Calculated properties

Formula, Symmetry, Case, Functional, Remark, Result, experiment
Sn2Ge2Te3Se, -, nanosheet, r²SCAN+rVV10, doubtful, E_vac − E_CBM 3.54 eV, -
Ga2InN3, Cm, "neutral gallium-site vacancy (site 1 of 4), 24-atom supercell, elemental reference states", PBEsol, -, defect formation energy 7.61 eV, -
B4C2SeS, -, nanosheet, LDA, doubtful, ionization potential (IP) 4.28 eV, -
SnHf4GeSi2O16, P-4m2, -, PBEsol, -, a-axis length 6.643 angstrom; c-axis lattice parameter 6.240 angstrom, -
HfTeSe, -, nanosheet, PBE, "doubtful: differences from other cells or methods may come from unequal k-meshes, smearings or other settings", average in-plane Young's modulus of the sheet 50.42 N/m, -
rock-salt KCl, Fm-3m, "(110) surface, 11.3 Å film", PBE, -, ionization potential (IP) 5.77 eV, KCl (Fm-3m): ionisation energy 8.6 eV (slow-electron absorption)
Cu2Co, I4/mmm, "(001) surface plane, 22.0 Å thick", PBEsol, -, ⟨dNN⟩ 2.449 angstrom; height difference between the highest and lowest nuclei in the film 20.16 angstrom; separation of the closest pair of atoms 2.449 angstrom, -
Zr2S2SeTe, Pm, "nanosheet, 2-layer-thick film", LDA, doubtful, work function φ 5.22 eV, -
Hf2GeSiO8, I-4, "neutral O interstitial, 24-atom cell, from the pure elements", LDA, doubtful: it includes the strain energy of another functional's geometry, defect formation energy 1.39 eV, -
cubic aluminum nitride, F-43m, "(110) surface plane, 4.7 Å thick", PBE, -, ionization potential (IP) 5.16 eV, "AlN (P63mc): ionisation energy 9.5 eV (air-exposed epitaxial film, unchanged after sputter and anneal, synchrotron ARUPS)"
NbTaY2O8, C2, "neutral yttrium-site vacancy (site 2 of 2), supercell of 24 atoms", PBEsol, -, average nearest-neighbor outward relaxation at the defect site 0.144 angstrom; maximum change in position of a host atom 0.297 angstrom, -
Al4SiO8, C2/m, -, PBEsol, -, hole effective mass mh* harmonically averaged over directions 4.351 mₑ, -